First-principles data

Task: estimate the r²SCAN+rVV10 result for MnTaW₆Se₁₆ (Amm2).
Answer: atomic volume 21 Å³ per atom

Task: estimate the r²SCANh result for PbBi7PdGa15O36 (P1).
Answer: atomic volume 13 Å³ per atom

Q: What does r²SCANh give for Cu₂₄As₇S₃₂At (Cm)?
A: The atomic volume is 18 Å³ per atom.

Q: What does r²SCANh give for AgIrO₃ (Pmma)?
A: The atomic volume is 12 Å³ per atom.

Task: estimate the r2SCAN result for Pd₂W₄O₁₁Te₂ (I4/mmm).
Answer: atomic volume 16 Å³ per atom

Task: estimate the r2SCAN result for RbSc₄Zr₂B₁₀O₂ (P6̄m2).
Answer: atomic volume 11 Å³ per atom

Task: estimate the r²SCAN+D4 result for AlTiTe₃Cl (P3̄m1).
Answer: atomic volume 30 Å³ per atom

Q: What does r²SCAN+rVV10 give for CsSc₆Te₆Se₃ (P3̄1m)?
A: The atomic volume is 33 Å³ per atom.

Task: estimate the r2SCAN result for cubic Sm₂O₃.
Answer: atomic volume 16 Å³ per atom
Measurements on it find a volume of 16.25 Å³/atom (diffraction).

Q: What does r²SCAN+rVV10 give for Cs₆Ag₃Ta₂SbTe₈Se₄ (Fddd)?
A: The atomic volume is 38 Å³ per atom.

Task: estimate the r2SCAN result for Nb₄Ni₁₄TlTe₂ (I4/mmm).
Answer: atomic volume 15 Å³ per atom

Task: estimate the HSE06 result for Ag₄Zn₇Al₄GeTe₁₆ (P4̄).
Answer: atomic volume 30 Å³ per atom

Task: estimate the HSE06 result for La4W6O23F (P-1).
Answer: atomic volume 16 Å³ per atom

Q: What does r²SCAN+rVV10 give for GaAl₃N₄ (Pmn2₁)?
A: The atomic volume is 11 Å³ per atom.

Task: estimate the r2SCAN result for InTi3N2 (P63/mmc).
Answer: atomic volume 13 Å³ per atom

Q: What does r2SCAN give for ScGaO₃ (R3c)?
A: The atomic volume is 11 Å³ per atom.

Task: estimate the r²SCAN+rVV10 result for Nb₇S₁₂F (R3).
Answer: atomic volume 19 Å³ per atom

Task: estimate the r2SCAN result for Zr₂₆Ni₂₇Sn₂₇ (F4̄3m).
Answer: atomic volume 19 Å³ per atom

Task: estimate the r²SCAN+U result for CaCo₇Al₁₆O₃₂ (P4̄3m).
Answer: atomic volume 10 Å³ per atom

Task: estimate the r²SCAN+rVV10 result for GaAsSe₃ (P3m1).
Answer: atomic volume 24 Å³ per atom

Q: What does r²SCAN+rVV10 give for Hf2Se3 (P63/mmc)?
A: The atomic volume is 23 Å³ per atom.

Task: estimate the r²SCAN+rVV10 result for Hg₂ZnBeTe₄ (I4̄2m).
Answer: atomic volume 30 Å³ per atom

Task: estimate the r²SCAN+rVV10 result for HfRe₂N₆ (Pbcn).
Answer: atomic volume 15 Å³ per atom

Q: What does r2SCAN give for GaAl₂N₃ (Cc)?
A: The atomic volume is 11 Å³ per atom.